Calculated properties

We ran HSE06 hybrid DFT on Fe5Ge2 (Ibam) (+2% biaxial strain in the (001) plane) and found that its magnetic moment is 1.96 μB per atom.
We ran DFT-LDA on TaMnPtRh (I-4m2) and found that its magnetic moment is 0.00 μB per atom.
We ran r2SCAN meta-GGA on Hf2MoCo6Al3 (P4/mmm) (remark: doubtful) and found that its magnetic moment is 0.46 μB per atom.
We ran DFT-LDA on Ag2MoBr6 (R-3) (+1% uniaxial strain along [11-20]) and found that its magnetic moment is 0.22 μB per atom.
When YFeIn (C2/m) is calculated with r2SCAN+rVV10, the magnetic moment is 0.67 μB per atom.
We ran optB86b-vdW on YCo2Mg3 (P6/mmm) and found that its magnetic moment is 0.21 μB per atom.
We ran DFT (PBEsol) on PuGa (I4/mmm) (+0.75% uniaxial strain along [110]) and found that its magnetic moment is 2.69 μB per atom.
We ran DFT (PBEsol) on Mn2Mg5Ga (Pbam) and found that its magnetic moment is 0.80 μB per atom.
When V2Pd3Pt3 (Fmmm) is calculated with HSE06 hybrid DFT, the magnetic moment is 0.40 μB per atom.
We ran DFT (PBEsol) on MnInGe (I4mm) and found that its magnetic moment is 0.55 μB per atom.
When MoCo5 (Cmmm) is calculated with DFT-LDA, the magnetic moment is 0.67 μB per atom.
When Ti2CrRu (Fm-3m) is calculated with TM, the magnetic moment is 0.39 μB per atom.
When V4O9 (Pnma) is calculated with TM, the magnetic moment is 0.15 μB per atom.
We ran revPBE0 on GdNaS2 (R-3m) and found that its magnetic moment is 1.75 μB per atom. As measured, it has a saturation moment per atom of 1.8 μB (powder, 0.5 K, SQUID magnetometry).
When double perovskite Ba2NiWO6 is calculated with PBEsol+U, the magnetic moment is 0.20 μB per atom.
We ran HISS on UPdAs2 (P4/nmm) and found that its magnetic moment is 0.43 μB per atom.
We ran DFT (PBEsol) on MnIrZn4 (C2/m) (+0.5% uniaxial strain along [100]) and found that its magnetic moment is 0.00 μB per atom.
When Cu4AlGaO7 (P63/mmc) is calculated with MGGAC, the magnetic moment is 0.31 μB per atom.
When KRuBi2O6 (R3) (-3.6% biaxial strain in the (0001) plane, other dimensions held) is calculated with DFT (PBEsol), the magnetic moment is 0.07 μB per atom.
We ran r2SCAN-L on Gd2CN2O2 (P-3m1) and found that its magnetic moment is 2.00 μB per atom.
We ran HSE06 hybrid DFT on Mg2GdPd (I4/mmm) and found that its magnetic moment is 0.00 μB per atom.
We ran DFT-LDA on MnAl2 (P4/mmm) (spins 120° spiral) and found that its magnetic moment is 0.00 μB per atom.
We ran HSE06 hybrid DFT on FeIr4 (C2/m) (-3% biaxial strain in the (001) plane) and found that its magnetic moment is 0.00 μB per atom.
When Ni2MnFe (P4/mmm) is calculated with r2SCAN meta-GGA, the magnetic moment is 1.88 μB per atom.